DFT results

[MVS] Zr3In2S6 [C2/m]: DOS near EF (about ±0.4 eV) = 0.381 states/eV per atom
[DFT-HSE06] Mo2Co5Rh [Amm2], +3% (010) biaxial strain, out-of-plane dimension fixed: DOS near EF (about ±0.2 eV) = 0.470 states/eV per atom, spin polarization around the Fermi energy = 11.31 %, largest local magnetic moment (spin contribution) = 1.937 μ_B
[r2SCAN+D3(BJ)] C10H8As3O6Nb [C2]: conduction-band effective mass = 1.03 m_e
[DFT-r2SCAN] rhombohedral BiAlO3 [R3c], +2.4% uniaxial strain along [11-20], other dimensions held: strain energy = 5.620 meV atom⁻¹, uniaxial stress σ (positive in tension) = 7.097 GPa
[r2SCAN+D3(BJ)] alpha-N [Pa-3], at 1.5 GPa (remark: doubtful: the pseudopotential, basis or grid may have caused an error): conduction-band effective mass = 1.37 m_e
[DFT-HSE06] ordered Ti3Co2Si1.5Ge1.5 [Amm2], fixed Hf6Co4Si3Ge3 cell: calculated band gap = 0.0 eV
[mBJ] chalcopyrite ZnSiP2 [I-42d], -1.6% biaxial strain in the (001) plane: calculated band gap = 2.1 eV [experimental value: unstrained ZnSiP2 (chalcopyrite, I-42d): band gap = 2.07 eV (298 K, pseudodirect, possibly indirect)]
[DFT-r2SCAN] Na2CoSe2 [Ibam], parallel spins (remark: doubtful: the cell isn't fully relaxed): DOS near EF (about ±0.4 eV) = 0.437 states/eV per atom, spin polarization around the Fermi energy = -95.12 %, largest local magnetic moment (spin contribution) = 2.295 μ_B
[MACE-MPA-0 (machine-learned potential)] NaLaSn2O6 [P4/mmm]: stiffness matrix element C44 = 61.91 GPa, νH = 0.290, polycrystalline longitudinal sound velocity = 6.471 km s⁻¹, transverse elastic wave velocity in the polycrystal = 3.522 km s⁻¹, θD from elastic constants = 490.1 K
[rev-vdW-DF2] In2ZrCl6 [R-3]: average volume per atom = 28 Å3/atom
[DFT-HSE06] Lu4SiSe3 [I4/mmm]: DOS near EF (about ±0.2 eV) = 0.255 states/eV per atom
[RS-DDH] C2H9N4O4As [Cc]: calculated Eg^dir = 8.382 eV
[DFT-PBEsol] AgInSn [C2/m], +2% [001] uniaxial strain: average volume per atom = 24 Å3/atom
[r2SCAN+SOC] IrGa [Pnma]: average volume per atom = 15 Å3/atom [experimental value: IrGa (Pm-3m): volume = 13.55 Å³/atom (diffraction)]
[SOGGA] Ag2GeO3 [Imm2] (remark: doubtful: it includes the strain energy of another functional's geometry): formation enthalpy = -0.8 eV per atom
[rVV10] C2H2BClF3N [P-1], P = 1 GPa (remark: without LO-TO splitting): highest Γ-point phonon frequency = 3076 1/cm
[DFT-r2SCAN] WC2 [R-3m]: B0 = 389 GPa
[HSE03] ordered Ba3Mg0.5Hg0.5 [I4/mmm] (remark: without LO-TO splitting): highest Γ-point phonon frequency = 146 1/cm
[GW (G0W0@PBE)] Na4HgP2 [R-3m]: calculated band gap = 1.9 eV
[DFT-r2SCAN] ordered BeS0.5Te0.5 [I-42d]: formation enthalpy = -0.8 eV per atom
[DFT-r2SCAN] Sc3UCo6Ge2 [P3m1], (0001)-plane biaxial strain: +2%: DOS near EF (about ±0.4 eV) = 0.917 states/eV per atom, strain energy = 9.304 meV atom⁻¹, ⟨σ∥⟩ (tension positive) = 5.063 GPa
[rMS-RPBEl] Ti6MoFe [I4/mmm], +0.75% [001] uniaxial strain: DOS near EF (about ±0.2 eV) = 1.248 states/eV per atom
[vdW-DF-cx] Ni5Al6 [Immm] (remark: doubtful: it includes the strain energy of another functional's geometry): formation enthalpy = -0.6 eV per atom
[vdW-DF2] vacancy-ordered double perovskite Cs2TeCl6: calculated Eg^dir = 2.481 eV
[LC-ωPBE] PrSeCl [P4/nmm], fixed PrTeCl cell: calculated band gap = 6.5 eV
[PET-OMAD-S (machine-learned potential)] W2Nb3C5 [R-3m] (remark: without LO-TO splitting): highest Γ-point phonon frequency = 692 1/cm
[DFT-PBEsol] hafnon (HfSiO4): average volume per atom = 11 Å3/atom [experimental value: volume = 10.73 Å³/atom (diffraction)]
[DFT-r2SCAN] La4SnAsTe2 [P2/m]: average volume per atom = 34 Å3/atom
[DFT-r2SCAN] RaCrS2 [P4/nmm], ferromagnetic (100) planes stacked antiferromagnetically: largest local magnetic moment (spin contribution) = 3.434 μ_B, energy referenced to the state obtained from a ferromagnetic (FM) initial guess = 13.02 meV per Cr atom
[PET-OMat-S (machine-learned potential)] A15 Nb3Pt [Pm-3n], -3% biaxial strain in the (110) plane: strain energy = 34.51 meV atom⁻¹, ⟨σ∥⟩ (tension positive) = -11.12 GPa
[DD-r2SCANH] LiHfCoGe [F-43m]: calculated Eg^dir = 2.384 eV
[DFT-PBEsol] Nb3Si2 [P4/mbm], -2% biaxial strain in the (110) plane: DOS near EF (about ±0.2 eV) = 0.706 states/eV per atom, strain energy = 16.60 meV atom⁻¹, ⟨σ∥⟩ (tension positive) = -8.324 GPa